monoclinic SnPt2S2Se4 (C2), isolated sheet, 1 layer by r2SCAN+D3(BJ) → electron affinity χ 4.33 eV
GeSi3C3Sn (R3m), (11-20) surface, 6.7 Å film by r2SCAN meta-GGA → electron affinity χ 4.31 eV
rhombohedral C (R-3), (10-11) face, 4.0 Å film, hydrogen-capped by DFT (PBEsol) → electron affinity χ 1.09 eV
orthorhombic Au2O3 (gold oxide) (Fdd2), (010) face, 12.8 Å film by DFT (PBEsol) → electron affinity χ 6.38 eV
monoclinic ordered Cd0.5Zn0.5PS3 (C2), isolated sheet, 2 layers by HSE06 hybrid DFT → electron affinity χ 3.56 eV
AlSb (aluminum antimonide), (110) face, 4.4 Å film by PBE+D4 → electron affinity χ 3.83 eV [experimental value: electron affinity = 3.6 eV ((110) face, photoelectric threshold minus the band gap)]
SnSiO4 (I-4), (100) surface, 5.3 Å film by r2SCAN+D3(BJ) → electron affinity χ 5.07 eV
rhombohedral CrBr3 (chromium bromide) (R-3), isolated sheet, 3 layers by DFT-LDA → electron affinity χ 5.15 eV
W4S5Se3 (Cm), sheet, 1 layer by DFT-LDA (remark: doubtful) → electron affinity χ 3.69 eV
zinc-blende GaN (F-43m), (110) surface, 11.3 Å film by WC → electron affinity χ 4.42 eV [experimental value: GaN (P63mc): electron affinity = 4.11 eV (n-type)]
antifluorite Li2Se (Fm-3m), (110) surface, 4.3 Å film by HSE06@PBE → electron affinity χ 1.83 eV
BTaO4 (I41/amd), (100) surface, 9.3 Å film by HSE06@PBE → electron affinity χ 3.58 eV
Ag2LiCl2Br (P3m1), (11-20) surface, 5.8 Å film by LAK → electron affinity χ 4.03 eV
tetragonal BaCdAsF (P4/nmm), (100) face, 8.8 Å film by DFT-LDA → electron affinity χ 2.89 eV
rhombohedral SnSb2Te4 (R-3m), isolated sheet, 2 layers by HSEsol → electron affinity χ 4.54 eV
GaS, sheet by PBE+D3(BJ) → electron affinity χ 3.81 eV
rhombohedral Sb2S3 (R-3m), isolated sheet, 1 layer by DFT-LDA → electron affinity χ 5.41 eV
ordered BiSbS1.5Te1.5, neutral vacancy on the tellurium sublattice (site 1 of 3) in a sheet, 20-atom cell by HSE06@PBE (remark: doubtful) → electron affinity χ 5.20 eV
monoclinic ordered Hf0.5Ti0.5NCl (P21/m), isolated sheet, 2 layers by PBE+D3(BJ) → electron affinity χ 5.21 eV
rhombohedral ordered Ge0.5Si0.5C (R3m), (11-20) face, 4.7 Å film, hydrogen-capped by DFT (PBEsol) → electron affinity χ 2.28 eV
orthorhombic ordered Ga0.8Al0.2Bi (Imm2), (100) face, 4.5 Å film by DFT (PBEsol) → electron affinity χ 3.78 eV
tetragonal ordered Ga0.5Al0.5N (P4/mmm), (110) face, 8.3 Å film by HSE06@PBE → electron affinity χ 3.03 eV
rhombohedral ordered Mo0.75W0.25SSe (R3m), isolated sheet, 1 layer by HSE06 hybrid DFT (remark: doubtful) → electron affinity χ 3.56 eV
lautite (CuAsS) (Pnma), (100) face, 11.3 Å film by DFT (PBEsol) → electron affinity χ 4.22 eV
InP, (110) film, about 8 Å thick, with Sb for the outermost P by LAK → electron affinity χ 3.57 eV
trigonal AlBN2 (P3m1), (11-20) face, 4.3 Å film by HSE06 hybrid DFT → electron affinity χ 2.61 eV
monoclinic SnSSe (Pm), isolated sheet, 1 layer by HSE06@PBE → electron affinity χ 5.10 eV
β-GaSe (P63/mmc), sheet, 2 layers by DFT-LDA → electron affinity χ 4.22 eV [experimental value: GaSe (phase not stated): electron affinity = 3.35 eV]
monoclinic ordered CdS0.6Se0.4 (Cm), (010) face, 6.4 Å film by DFT (PBE) → electron affinity χ 4.17 eV
trigonal ScGe2SbS5 (P3m1), isolated sheet, 1 layer by HSE06 hybrid DFT (remark: doubtful) → electron affinity χ 5.68 eV
In2PAs (P3m1), (11-20) surface, 8.6 Å film by HSE03 → electron affinity χ 3.83 eV
rhombohedral ordered In0.5Ga0.5Se (R3m), isolated sheet, 2 layers by MS2 (remark: doubtful) → electron affinity χ 4.62 eV